Calculations on InLi₂Rh [F4̄3m] with PW91 yield an enthalpy of formation of -0.38 eV atom⁻¹.
With PBE, we obtain for HfO₈W₃ [P2/m] a near-Fermi-level density of states (DOS, window half-width ≈ 0.4 eV) of 0.410 states/eV per atom, a VRH shear modulus G of 111.0 GPa and a Hill-averaged Young's modulus of 289.5 GPa.
With PBE, we obtain for a nanosheet of MoSSe (uniaxially strained by +3.6% along a shortest lattice vector, transverse dimensions unchanged) a mean nearest-neighbor separation of 2.455 Å, a thickness t measured between outermost atomic centres of 3.194 Å, a shortest Mo–X distance (X in the first shell) of 2.418 Å and a maximum distance from Mo to its first-shell neighbors of 2.555 Å.
With HSE06@PBE, we obtain for GeSi [Cm] (+3% shear, axes [010] and [001]) a computed band-gap energy of 0.88 eV. As measured, Si0.5Ge0.5 (alloy, amorphous) has an optical gap of 1.45 eV (film, hydrogenated a-Si,Ge:H, about 50 at.% Ge, glow discharge, Tauc plot).
Calculations on Au₅Br₄F [I4/mmm] with r²SCAN+D3(BJ) yield a near-Fermi-level density of states (DOS, window half-width ≈ 0.2 eV) of 0.303 states/eV per atom.
With GW (G₀W₀@LDA), we obtain for rhombohedral BaTiO3 [R3m] a computed minimum direct band gap of 4.304 eV. When BaTiO3 (P4mm) is measured, the smallest direct gap is 3.05 eV (298 K, optical absorption).
Calculations on Ni₄YZr [F4̄3m] (external pressure of 15 GPa) with PBEsol yield a V/N of 13.0 Å³/atom.
Calculations on SnSi7C8 [Cm] (-4.5% uniaxial strain along [001]) with PBE yield a hole conductivity effective mass (directional harmonic mean) of 1.047 m_e, a ΔE vs. the undeformed cell of 29.84 meV/atom and a σ (uniaxial, tension positive) of -18.97 GPa.
With PBE, we obtain for cubic lanthanum aluminate [Pm3̄m] (remark: doubtful: it includes the strain energy of another functional's geometry) an enthalpy of formation of -3.35 eV atom⁻¹. Experimentally, LaAlO3 (perovskite, R-3c) has a formation enthalpy of -1801.6 kJ/mol (298 K).
With MACE-MPA-0 (machine-learned potential), we obtain for O3-NaO₂Sc a V/N of 12.1 Å³/atom. As measured, it has a volume of 11.77 Å³/atom (diffraction).
Calculations on Ge₃N₈Si₃ [Imm2] (+2.25% shear, axes [001] and [010]) with PBE+D3 yield an effective mass of electrons of 0.36 m_e.
Calculations on AlWMo2 [P2/m] (-1.6% biaxial strain in the (100) plane) with r2SCAN yield a near-Fermi-level density of states (DOS, window half-width ≈ 0.2 eV) of 0.646 states/eV per atom, a Fermi-surface average of vF of 4.342 10⁵ m/s, a ΔE vs. the undeformed cell of 11.64 meV/atom and an average in-plane stress (tensile positive) of -7.381 GPa.
With GW (G₀W₀@PBEsol), we obtain for Al₄AsP₃ [P4̄m2] (+0.75% (001) biaxial strain) a computed band-gap energy of 2.10 eV.
With GLLB-SC, we obtain for LiAgP2S6 [C2] (-0.5% biaxial strain in the (010) plane) (remark: doubtful) a hole conductivity effective mass (directional harmonic mean) of 1.037 m_e.
With rVV10, we obtain for STeTi [P6̄m2] a net magnetization of 0.03 Bohr magnetons per atom.
Calculations on cobalt monoboride (CoB) [Pnma] with SCAN (remark: doubtful: it includes the strain energy of another functional's geometry) yield an enthalpy of formation of -0.32 eV atom⁻¹.
Calculations on Br₂OSr₂ [Cmmm] (constrained to the Ba₂OBr₂ lattice) with HSE06@PBE yield a computed minimum direct band gap of 4.291 eV.
Calculations on AuBClN [P3m1] with vdW-DF-cx yield a computed band-gap energy of 0.00 eV.
Calculations on CaHfO2F2 [R3m] (-0.8% uniaxial strain along [11-20]) with PET-OMAD-S (machine-learned potential) yield a V/N of 12.0 Å³/atom.
With revPBE, we obtain for β-germanium nitride an enthalpy of formation of 0.09 eV atom⁻¹. As measured, Ge3N4 (phase not stated) has a formation enthalpy of -15.1 kcal/mol, or -0.0935 eV/atom (298 K).
With PBE, we obtain for NbO₆Pb₂Sn [P4/mmm] a near-Fermi-level density of states (DOS, window half-width ≈ 0.2 eV) of 0.368 states/eV per atom.
Calculations on zinc-blende gallium bismuthide (-0.8% strain applied along the [001] axis) with PET-OMat-S (machine-learned potential) yield a ΔE vs. the undeformed cell of 0.130 meV/atom and a σ (uniaxial, tension positive) of -0.209 GPa.
Calculations on AgLaSTe [P2₁/c] (under biaxial strain of +1.6% in the (010) plane, other dimensions fixed) with LDA yield a ΔE vs. the undeformed cell of 5.650 meV/atom and an average in-plane stress (tensile positive) of 2.259 GPa.
With HSEsol, we obtain for GeTiO4 [P312] (+1% biaxial strain in the (0001) plane) a computed minimum direct band gap of 5.771 eV.